First-principles data

thorium platinum antimonide (Th3Pt3Sb4) in I-43d was studied in r²SCAN, where its shear modulus μ equals 60 GPa and its Young's modulus (Y) equals 155 GPa. intermetallic Ni3ZnGaAl in P3m1 was studied in r²SCAN, where its heat of formation equals -0.44 eV atom⁻¹. Within r2SCAN+U, the (001) surface of barium calcium iron oxide (BaCaFe2O5) in P4/mmm is found to have a surface energy of 1.26 J/m^2. Within r²SCAN, intermetallic Er3PdCu(21-34) surface in R3 is found to have a surface energy of 1.18 J/m^2. Within r²SCAN, actinium copper oxide (Ac2CuO4) in Pbcm is found to have a volume per atom of 15.2 Å3/atom. Within r²SCAN, Pt3GaSi5 in P-1 is found to have a volume per atom of 16.1 Å3/atom. Within r²SCAN, Fe2Al3Si in Fd-3m is found to have a net magnetic moment μ of 0.00 μB/atom. Ba2AlNbO6 in Pmc21 was studied in r²SCAN, where its heat of formation equals -3.07 eV atom⁻¹. Within r2SCAN+rVV10, Bi3Mn2SbS8 in Cm is found to have a computed energy band gap of 1.09 eV. MgSnN2 in P3m1 was studied in r2SCAN+rVV10, where its calculated density equals 5.72 g/cm³, its E_hull (compound itself excluded from the hull) equals 127 meV atom⁻¹ and its cohesive energy (E_coh) equals 4.15 eV atom⁻¹. A neutral N-site vacancy (VN) in lithium titanium nitride (Li2TiN2) in Pmma was studied in r²SCAN, where its ΔM_tot per vacancy equals 0.00 μB. Within r²SCAN, HfAu in P4/nmm is found to have a shear modulus μ of 67 GPa and a Young's modulus (Y) of 175 GPa. Ga27As26N in P1 was studied in HSE, where its computed Eg (with SOC) equals 0.96 eV. intermetallic HfFeCo2(102) surface in P4/mmm was studied in r²SCAN, where its WF equals 4.41 eV. hexagonal strontium nickelate was studied in r2SCAN+U, where its crystal elongation from the Wulff construction equals 2.45, its flatness of the Wulff polyhedron equals 1, its Wulff area ratio A_{hkl}/A_total for the dominant form equals 71 %, its area-weighted mean surface energy from the Wulff construction equals 0.93 J/m^2, its formation energy at a particle size of 5 nm equals -1.755 eV atom⁻¹ and its particle sphericity from the Wulff construction equals 0.84. Within r²SCAN, Cu2In2Se3S(11-1) surface in C2 is found to have a surface energy of 0.43 J/m^2. Within r²SCAN, intermetallic Ta7Nb2Pb2 in I4/mmm is found to have a net magnetic moment μ of 0.00 μB/atom. Within HSE, lanthanum orthotantalate in P2/c is found to have an electronic contribution to the dielectric constant of 4.08, a lowest zone-centre optical mode frequency of 103 cm^-1 and a maximum zone-center phonon frequency with LO-TO splitting of 829 cm^-1. In the lab, LaTaO4 (monoclinic P21/c) shows an electronic permittivity of 4.63 (ceramic, 300 K, infrared reflectivity fit). strontium calcium oxide (SrCa2O3) in I4/mmm was studied in HSE, where its computed energy band gap equals 5.04 eV. Ba2B2O5 in P-1 was studied in GGA-PBEsol, where its volume per atom equals 15.6 Å3/atom. Within r2SCAN+rVV10, NbW2Se2S3Cl in R3m is found to have a volume per atom of 19.3 Å3/atom. Within an estimate of Ce³⁺'s light (r2SCAN+U ΔSCF and a learned potential's force constants, scaled to measurement), gamma-YPS in P2_1/c is found to have an estimated Ce³⁺ 5d→4f emission energy of 3.36 eV. Within r2SCAN+rVV10, copper dioxide in Pnnm is found to have a shear modulus μ of 65 GPa and a Young's modulus (Y) of 175 GPa. Zr2O2SeS in P4/nmm was studied in r2SCAN+rVV10, where its volume per atom equals 15.3 Å3/atom. Within r²SCAN, actinium aluminum selenide (Ac3AlSe6) in Cmc2_1 is found to have a r2SCAN electronic dielectric constant of 5.56. Within r²SCAN, the (211) surface of Ca3ZnO in Pm-3m is found to have a surface energy of 0.80 J/m^2. Within HSE, Zn2GaPN4 in I-4 is found to have a computed energy band gap of 3.94 eV. Within r²SCAN, Ti2V2GaAlC2 in P-6m2 is found to have a calculated density of 5.23 g/cm³, an E_hull (compound itself excluded from the hull) of 13 meV atom⁻¹, a cohesive energy (E_coh) of 5.75 eV atom⁻¹ and a total density of states (TDOS) at EF of 0.45 per eV per atom. The (11-21) surface of terbium chromium silicide (TbCrSi) in P-62m was studied in r²SCAN, where its surface energy equals 1.41 J/m^2. Within r²SCAN, the (110) surface of niobium gallium germanide (NbGaGe) in Fdd2 is found to have a r2SCAN E_ads(H2, molecular) of -0.45 eV. Na3NbO4 in I-43m was studied in HSE, where its computed energy band gap equals 5.75 eV. copper aluminium ditelluride in P2_1/c was studied in r2SCAN+rVV10, where its volume per atom equals 26.9 Å3/atom.